DFT results

PBE0-D3(BJ)//ωB97X-D3(BJ) predicts that the gas-phase ligand exchange Ru(MeCp)2 + AlH3 → RuH(MeCp) + AlH2(MeCp) (remark: not checked against measurements) has a 298 K enthalpy of the transition structure for elementary step 1 of 2 on the singlet PES relative to infinitely separated reactants of 59.5 kJ/mol.
scalar-relativistic PBE0 predicts that an isolated Mg⁰–Sr⁰ atom pair (unrestricted formalism, lowest electronic state obtained) (remark: unlike r2SCAN's) has a number of spin-up minus spin-down electrons with the atoms 0.7 Å apart of 2, a number of spin-up minus spin-down electrons with the atoms 0.8 Å apart of 2, a number of spin-up minus spin-down electrons with the atoms 0.9 Å apart of 2, a number of spin-up minus spin-down electrons with the atoms 1 Å apart of 2 and a number of spin-up minus spin-down electrons with the atoms 2.8 Å apart of 0.00.
rev-vdW-DF2 gives Mo substituting for one Si atom at a depth of 5.6 Å in Si-terminated ZrSi2(021) (axes c < a < b, Mo relaxes off the site) (remark: this method missed its lab check on pure metals) a substitutional formation energy E_form (Mo supplied by solid molybdenum, Si removed to solid silicon) of 2.07 eV.
PBEsol predicts that CaTiO3 in its perovskite form ((001) film at -3% biaxial strain, space group Pm, pseudocubic axes a ≤ b, single domain at 0 K and fixed strain) (remark: the same calculation in r2SCAN+rVV10 missed its lab check; the cell is polar, so this may be a frozen ferroelectric's response; r2SCAN+rVV10 missed a lab check of how strain shifts anatase's soft mode; r2SCAN+rVV10 overestimates undoped CaTiO3's permittivity) has a field-induced polarization perpendicular to the film at 1 MV/cm, for the softer field polarity of 3.49 μC/cm² and an ESD (1 MV/cm, field normal to film, softer sense) of 1.77 J/cm³.
r2SCAN+rVV10 gives TiI4 on a Si(100)-(2×1) slab whose dimer atoms each carry one Cl (coverage 0.85 per nm², reacted: split into TiClI3 (with Cl from the surface, unbound) and I (on Si), 1 I-Ti bond opened) (remark: not checked against measurements; other products may be lower) a ΔE_ads, reactive, from the gas phase (exothermic < 0) of -0.55 eV.
scalar-relativistic PBE0 predicts that an isolated pair of neutral Zr and Ba atoms (lowest electronic state found, classical scattering by the repulsive part of the potential, by centre-of-mass energy) (remark: not checked against measurements) has a σMT(E = 100 eV) of 5.76 Å², a σMT(E = 300 eV) of 3.61 Å², a σMT(E = 1000 eV) of 1.94 Å² and a σMT(E = 3000 eV) of 1.04 Å².
HSE06-D3//r2SCAN+rVV10 gives BF3 adsorbed on 4H-SiC(0001), with one OH on each top Si atom (coverage 1.02 per nm², intact) (remark: not checked against measurements; an idealized termination) an E_slab+ads − E_slab − E_ads,free of -0.44 eV.
HSE06 predicts that Hf0.5Zr0.5O2:Al,Ta (12.5 and 12.5 cat%, respectively) in the monoclinic P21/c phase (stress-free, Hf12Zr12Al4Ta4O64 SQS supercell, one configuration) (remark: not checked against measurements) has a direction-averaged optical permittivity of 4.36.
PBEsol (partly with r2SCAN force constants) + Boltzmann transport (3- and 4-phonon and isotope scattering) gives rutile SnO2 (space group P42/mnm) (remark: not checked against measurements) a κL (⊥ c, 300 K) of 33.1 W m-1 K-1 and a κL ∥ c at 300 K of 49.0 W m-1 K-1. As measured, it has a thermal conductivity of 98 W/(m K) (along c, 300 K).
r2SCAN+rVV10 gives mode I cleavage on (0001) in hexagonal BN (space group P63/mmc, #194) (hexagonal layer structure, separated at a 3.26 Å interplanar gap, each half ending in B and N atoms) (remark: on a k-mesh that may miss the band edges) a calculated Eg with the two halves rigidly pulled apart by 0.15 Å of 4.85 eV, a calculated Eg with the two halves rigidly pulled apart by 0.3 Å of 4.86 eV, a calculated Eg with the two halves rigidly pulled apart by 0.45 Å of 4.86 eV, a calculated Eg with the two halves rigidly pulled apart by 0.55 Å of 4.87 eV, a calculated Eg with the two halves rigidly pulled apart by 0.6 Å of 4.87 eV and a calculated Eg with the two halves rigidly pulled apart by 0.8 Å of 4.87 eV.
r2SCAN with HSE06 band edges predicts that a substitutional Pd atom (Pd_Ge) in diamond-cubic Ge (space group Fd-3m, #227) (atoms exchanged with reservoirs of the pure elements) (remark: an unsure finite-size correction; not checked against measurements) has a defect formation energy at mid-gap of 0.83 eV and a stable charge state q at midgap EF of 0.00 e.
HSE06 on r2SCAN geometries predicts that a Ga atom (with a share of the trapped electrons; neighbours O at 1.88, 1.89 and 1.98 Å; nearest metal In at 2.66 Å; 1.42 Å from the defect) at an O vacancy (charge 0; the missing O was bonded to 1 In and 2 Ga; nearest metals Ga at 1.4 Å, In at 1.9 Å, Ga at 2.0 Å, In at 3.5 Å and In at 3.6 Å) in amorphous phase of In-Ga-Zn-O with 4:1:1 cation stoichiometry (remark: such values missed their lab check; a learned potential made the glass) has a ⁷¹Ga C_Q of 16.5 MHz and an EFG asymmetry parameter η of 0.43.
r2SCAN+rVV10//rev-vdW-DF2 gives the reaction cyclo[CH(O)CHCHCHCHCH]* → CHCHCHCHCHCHO* on Rh(111) (remark: the same calculation in rev-vdW-DF2 missed its lab check; the slab's lower magnetic state isn't used) an activation energy from the adsorbed reactant of 0.92 eV.
PBEsol gives a 4-atom Sn cluster on hydroxylated α-Al2O3(0001), with 15.3 bridging OH per nm² (unreacted with the surface) (remark: the same calculation in r2SCAN+rVV10 missed its lab check; may include a change of the surface itself; the flat form isn't level) an energy of the heaped or upright form less the flat-lying form of -0.16 eV.
r2SCAN predicts that a Mn–vacancy defect pair (Mn_Ga–V_Ga) in wurtzite GaN (total magnetic moment 5 μB for q = 0 and 4 μB for q = -1) (remark: the spin is unsure; a lower electronic state was found; such values missed their lab check) has a ΔE_rel at q = 0, initial geometry q = -1 of 0.37 eV, a HR factor, q = 0, starting at the q = -1 geometry of 9.3, a ħΩ (charge 0, 0/-1 configuration coordinate) of 29 meV, a ΔE_rel at q = -1, initial geometry q = 0 of 0.37 eV, a HR factor, q = -1, starting at the q = 0 geometry of 8.0 and a ħΩ (charge -1, 0/-1 configuration coordinate) of 35 meV.
transition-state theory on HSE06-D3(BJ)//r2SCAN+rVV10 predicts that the reaction N-H* + SiHCl3 → N-SiCl3* + H2 on amorphous Si3N4, surface groups: 4.3 NH2/nm² + 4.3 NH/nm² (1.16 nm² supercell, gas pressure 10 Pa) (remark: r2SCAN+rVV10 missed its lab check on sticking probabilities; includes a surface proton's move; its edge-sharing tetrahedra may be unusually reactive; one patch of a glass that a learned potential made; other bonds change too; the slab has a lower form; with estimated vibrations) has a log10(k/s⁻¹) from the adsorbed state at 250 °C of 3.5.
rev-vdW-DF2 gives the reaction Hacac* → acac* + H* on Mo(321) (Hacac: acetylacetone (enol), acac: acetylacetonate) (remark: this method missed its lab check) an activation energy from the adsorbed reactant of 0.49 eV and an ETS − E(gas-phase reactant) of -2.40 eV.
DD-PBE0 gives F_i defect in amorphous Ga-Zn oxide, cation ratio Ga:Zn = 2:1 (site of a twofold-coordinated fluoride anion at charge -1, F–Ga distances of 1.93 and 1.99 Å, Fermi energy at the conduction band edge, with respect to ½F2) (remark: a learned potential made the glass; not checked against measurements; one site in one model) a formation energy at charge -1 of -4.10 eV.
transition-state theory on HSE06-D3(BJ)//r2SCAN+rVV10 predicts that the reaction O-Mo(NtBu)2(NMe2)* → O-MoH(NtBu)2* + MeN=CH2 (β-hydride elimination; following O-H* + Mo(NtBu)2(NMe2)2 → O-Mo(NtBu)2(NMe2)* + HNMe2; the grafted Mo is bonded to one O of the surface) on SiO2(101) surface (α-cristobalite) bearing 4.9 OH/nm² as single silanols (surface cell area 1.63 nm²) (remark: not checked against measurements; the products lie above the transition state) has a common logarithm of the reaction rate constant over the barrier (s⁻¹) at T = 100 °C of -17.3, a common logarithm of the reaction rate constant over the barrier (s⁻¹) at T = 200 °C of -11.0, a common logarithm of the reaction rate constant over the barrier (s⁻¹) at T = 300 °C of -6.8 and a common logarithm of the reaction rate constant over the barrier (s⁻¹) at T = 400 °C of -3.9.
DD-PBE0 + transition-state theory with r2SCAN prefactors gives H interstitial in amorphous In-Sn-Zn-O (In:Sn:Zn = 3:1:2) (number of atoms: 145, sample index: 4) (remark: a learned potential made the glass; the activation energy is too high, to judge by measurements) an activation energy of the defect's diffusivity at charge +1, 100 to 400 °C of 1.08 eV and a log10 of the pre-exponential factor of the diffusion coefficient in cm²/s, q = +1, from 100 to 400 °C of -2.1.
scalar-relativistic r2SCAN predicts that an isolated V⁰–Tl⁰ atom pair (lowest electronic state found, positive when Tl carries the partial positive charge) has a dipole moment function μ(R) at R = 2.2 Å of -1.43 D and a dipole moment function μ(R) at R = 2.4 Å of -1.56 D.
HSE06//r2SCAN+rVV10 predicts that initially bare wurtzite ZnO(10-10) with 3.0 × 10¹⁴ O cm⁻² each replaced by 2 F (surface unit cell of 1.34 nm²) has a vacuum-referenced valence-band maximum (VBM) of the slab of -7.67 eV and a LUMO energy of the slab with respect to the vacuum level of -5.10 eV.
HSE06+rVV10 on r2SCAN+rVV10 geometries predicts that single Cu atom on free-standing pristine h-BN monolayer (remark: not checked against measurements) has a penetration barrier through the sheet from the landing site of 6.96 eV.
LDA predicts that (La, Na) co-doped Ruddlesden-Popper Sr2TiO4 (2 La and 2 Na on Sr sites per 4 formula units) (lowest arrangement found, stress-free, space group Cmm2, the ideal Ruddlesden-Popper cell's axes a ≤ b) (remark: not checked against measurements) has a lattice parameter a of 3.803 angstrom, a cell parameter along the b axis of 3.805 angstrom, a lattice constant c of 12.371 angstrom, a formula-unit volume of 89.52 Å³ and an avg. ∠M–X–M (X = anion linking MX₆ octahedra) of 168.2 deg.